Q: What does DFT (r2SCAN) give for a 2D form of tin monoxide (SnO)?
A: The VBM depth below vacuum is 5.69 eV.

Task: estimate the DFT (LDA) result for trigonal GaAl2P3 [P3m1, No. 156] (biaxial ε∥ = -1.5%, (11-20) plane).
Answer: electron band mass 0.34 m_0

In experiments on unstrained BaZrO3 (Pm-3m), the volume is 14.73 Å³/atom (diffraction).
Task: estimate the DFT (PBEsol) result for cubic perovskite barium zirconate (under uniaxial strain of -1.2% in the [001] direction).
Answer: atomic volume 14.6 A^3/atom

Q: What does PW91 give for a 2D form of gallium telluride (GaTe) (remark: without LO-TO splitting)?
A: The top zone-centre optical mode is 277 1/cm.

Task: estimate the PET-MAD-S 1.6 (machine-learned potential) result for orthorhombic SnGe2SiO8 [Cmm2, No. 35].
Answer: bulk modulus B0 243 GPa

Q: What does r²SCAN+rVV10 give for monoclinic CuC2N2Te2 [C2/m, No. 12]?
A: The theoretical Eg is 0.00 eV.

Task: estimate the DFT (LDA) result for a 2D form of VNi3Te8 (biaxially strained in plane by +2.25%).
Answer: E_vac − EF 4.79 eV

Q: What does DFT (PBE) give for monoclinic TiC3O8 [C2/m, No. 12]?
A: The crystallographic density Dx is 3.002 g/cm3, the mean nearest-neighbour (NN) spacing is 1.552 Å, the b lattice parameter is 4.725 Å and the mean bond length between the C site and its 6 nearest neighbours is 1.818 Å.

Measurements on unstrained TiO2 (anatase, I41/amd) find a hole mass of 0.8 m_e.
Q: What does GFN1-xTB (tight binding) give for titanium dioxide(B) (under uniaxial strain of -2% in the [010] direction)?
A: The hole effective mass (harmonic mean over directions) is 3.003 m_0, the E_strained − E_unstrained is 2.420 meV/atom and the longitudinal stress in uniaxial tension (+) or compression (−) is -3.695 GPa.

Q: What does DFT (PBEsol) give for Mg2CdZnO4 [P3m1]?
A: The electron band mass is 0.23 m_0.

Q: What does DFT (PBEsol) give for tetragonal CoNiCu [I4mm, No. 107] (under biaxial strain of +2% in the (100) plane, other dimensions fixed)?
A: The mean nearest-neighbour (NN) spacing is 2.444 Å, the shortest center-to-vertex distance in the Co coordination polyhedron is 2.434 Å and the longest Co–neighbour distance in the first coordination sphere is 2.563 Å.

Q: What does DFT (PBE) give for hexagonal In2GaAlO6 [P-6m2, No. 187] (under uniaxial strain of +1.6% in the [0001] direction)?
A: The lowest Γ-point phonon frequency excluding acoustic modes (imaginary reported as negative) is 84.23 1/cm, the ⟨ε∞⟩ is 4.317 and the long-wavelength index of refraction (isotropic average) is 2.078.